1. nickel trialuminide (Pmmm), point defect Ga_Al (next to 10 Al and 2 Ni), site fraction 1/24: PBEsol substitutional energy 0.0 eV
2. Ba2Ga3Sn (Pmm2), point defect Zn_Sn, site fraction 1/4: r2SCAN substitutional energy 1.0 eV
3. Rb2ZrBr6 (Fm-3m): HSE06 formation enthalpy -1.9 eV per atom
4. Ti4NbGa3 (I4/mmm): PBEsol volume 16 Å³/atom
5. MgScAu2 (Fm-3m), neutral point defect Mg_Au, 64-atom cell, chemical potentials of the pure elements: PBEsol (remark: doubtful) formation energy E_f 1.2 eV
6. Ru2CoNi (P-6m2), neutral point defect Ni_Ru, supercell of 36 atoms: r2SCAN (remark: doubtful) total spin magnetic moment of the cell 9.123 μ_B
7. Y3Ag3SnSe8 (R-3m), point defect Cd_Ag, site fraction 1/6: GAM (remark: doubtful: it includes the strain energy of another functional's geometry) substitutional energy -0.5 eV
8. Ni2GaGe2(100) slab (Pmmn), 8.0 Å slab: SevenNet-0 (machine-learned potential) specific surface energy 0.5 J m⁻²
9. lutetium oxide (R-3c): PBEsol calculated energy band gap 4.0 eV [lab value: Lu2O3 (Ia-3): band gap = 5.5 eV (optical edge)]
10. CsMnInCl6 (P312): r2SCAN formation enthalpy -1.7 eV per atom
11. Nb5Fe(100) slab (Cmmm), 9.1 Å slab: MEAM (force field) specific surface energy 2.3 J m⁻²
12. ordered K0.5Na0.5RuO3 (C2/c): r2SCAN+D3(BJ) (remark: not the ground state) maximum site-projected spin moment 0.476 μ_B
13. WMoSSe3, Nb substituting for W in a sheet, 1 in 6: HSE06 substitutional energy -0.8 eV
14. MgNi4P2 (P42/mnm): LDA DOS near EF (about ±0.4 eV) 0.525 states/eV per atom
15. aluminum tetraoxycarbide (Cmc21), point defect P_C, site fraction 1/6: HSE06 calculated largest energy gap near the Fermi level 4.774 eV, calculated highest occupied to lowest unoccupied eigenvalue gap 0.000 eV
16. ordered Hf0.5Zr0.5S2 (C2/m), 2D sheet, 2 ML: r2SCAN+D3(BJ) average nearest-neighbor distance ⟨dNN⟩ 2.548 angstrom, thickness d from the bottommost to the topmost atom 8.769 angstrom, mean interlayer spacing ⟨d⟩ 5.878 angstrom
17. ordered Hf0.5Ti0.5NiSi4 (P1), neutral point defect Va_Ni (5-fold site), supercell of 36 atoms: r2SCAN+rVV10 DOS near EF (about ±0.4 eV) 0.363 states/eV per atom
18. Ti13Co2 (P-1): PBEsol DOS near EF (about ±0.4 eV) 1.267 states/eV per atom
19. ordered AlP0.2As0.2Sb0.6(11-20) slab (R3m), 8.4 Å slab: r2SCAN ionization potential 5.3 eV
20. KLa2TaO6 (R3), point defect Sr_K, site fraction 1/4: HSE06 (remark: doubtful: the cells may differ in a second way, such as a distortion that only some of them made, so their differences needn't come from the stated change) unit-cell edge length a 5.999 angstrom, unit-cell edge length c 14.62 angstrom, per-atom volume change ΔV/V0 -1.600 %
21. Pt2Sn3 (R-3c), (10-11) surface, 5.6 Å film: HSE06 calculated energy band gap 0.0 eV
22. ZrOsAs (P31m), point defect Sb_As (next to 6 Os and 3 Zr), site fraction 1/9: MS-B86bl (remark: doubtful: the cells may differ in a second way, such as a distortion that only some of them made, so their differences needn't come from the stated change) DOS near EF (about ±0.4 eV) 0.442 states/eV per atom
23. BaSrPdAl(11-20) slab (R3m), 4.4 Å slab: r2SCAN work function φ 2.5 eV
24. ScAgGa(10-10) slab (P-62m), 12.8 Å slab: r2SCAN+D3(BJ) (remark: doubtful) DOS near EF (about ±0.2 eV) 0.559 states/eV per atom
25. Sr4SnO6 (R-3c), neutral point defect Va_Sr (6-fold site), supercell of 44 atoms: r2SCAN mean outward relaxation of the nearest neighbours around the defect 0.093 angstrom, largest atomic shift in the host crystal 0.177 angstrom
26. ordered In0.5Al0.5As0.5Sb0.5 (P3m1), neutral point defect In_Al, 36-atom cell, chemical potentials of the pure elements: AM05 (remark: doubtful: it includes the strain energy of another functional's geometry) formation energy E_f 0.2 eV
27. Hf2CoAl8 (P4/mmm), neutral Al vacancy (site 3 of 3), 33-atom cell, from the pure elements: r2SCAN formation energy E_f 2.0 eV
28. KAsF6 (C2/m): HSE12 calculated minimum direct band gap 9.071 eV
29. LuVO3 (Pnma): r2SCAN magnetic moment 0.4 Bohr magnetons per atom
30. BaHf3N4 (P63/mmc), point defect C_N (3-fold site), site fraction 1/24: r2SCAN+SOC (remark: doubtful: it includes the strain energy of another functional's geometry) substitutional energy 2.3 eV
31. Ba3SnN(11-20) slab (P63/mmc), 7.6 Å slab: HSE06 work function φ 2.1 eV
32. HfTiNiSi2 (I-4m2), (100) surface, 5.7 Å film: r2SCAN+rVV10 specific surface energy 2.0 J m⁻²